Calculated properties

## Co2MnSn in Fm-3m
r2SCAN results
shear modulus: 92 GPa
Young's modulus: 235 GPa

## Ba4InBi4 in P-43n
r2SCAN results
shear modulus: 12 GPa
Young's modulus: 32 GPa

## kesterite CZTSe in I-4
r²SCAN+rVV10 results
shear modulus: 26 GPa
Young's modulus: 70 GPa

## TiV(PO4)2 in R3
r²SCAN+U results
shear modulus: 63 GPa
Young's modulus: 165 GPa

## ZnPbBiSb in R3m
r²SCAN+rVV10 results
shear modulus: 15 GPa
Young's modulus: 39 GPa

## Fe8Co2Ga in C2/m
r2SCAN results
shear modulus: 92 GPa
Young's modulus: 236 GPa

## β-silver selenide
r²SCAN+rVV10 results
shear modulus: 15 GPa
Young's modulus: 42 GPa

## SrCu2GeSe4 in Ama2
r²SCAN+rVV10 results
shear modulus: 26 GPa
Young's modulus: 67 GPa

## TbNbRu2 in P4/mmm
r2SCAN results
shear modulus: 66 GPa
Young's modulus: 176 GPa

## A15 trivanadium silicide
PBEsol results
shear modulus: 50 GPa
Young's modulus: 140 GPa
experiment: Young's modulus 213 GPa (ultrasonic)

## Zr5Sn3O in P63/mcm
r2SCAN results
shear modulus: 67 GPa
Young's modulus: 172 GPa

## Mn3Cu5 in Cmmm
r2SCAN results
shear modulus: 58 GPa
Young's modulus: 151 GPa

## FeCo3B4 in Pm
r2SCAN results
shear modulus: 157 GPa
Young's modulus: 400 GPa

## Cu3GeSe4 in I-42m
r2SCAN results
shear modulus: 26 GPa
Young's modulus: 70 GPa

## Sr3TiTa4O15 in Pc
r2SCAN results
shear modulus: 84 GPa
Young's modulus: 212 GPa

## Li2ZnSiTe4 in I-42m
r2SCAN results
shear modulus: 14 GPa
Young's modulus: 37 GPa

## cubic perovskite lanthanum aluminate
r2SCAN results
shear modulus: 144 GPa
Young's modulus: 352 GPa

## NaV3O8 in P21/m
r²SCAN+rVV10 results
shear modulus: 38 GPa
Young's modulus: 94 GPa

## orthorhombic ZnSiN2 in Pna21
r²SCAN+rVV10 results
shear modulus: 126 GPa
Young's modulus: 318 GPa

## Cd2ZnS3 in Cc
r²SCAN+rVV10 results
shear modulus: 21 GPa
Young's modulus: 57 GPa

## CuInSiTe4 in I-4
r²SCAN+rVV10 results
shear modulus: 18 GPa
Young's modulus: 46 GPa

## WC-type molybdenum phosphide
r2SCAN results
shear modulus: 146 GPa
Young's modulus: 363 GPa

## Mo2InN in P63/mmc
r2SCAN results
shear modulus: 42 GPa
Young's modulus: 113 GPa

## HfW7 in P4/mmm
r2SCAN results
shear modulus: 129 GPa
Young's modulus: 335 GPa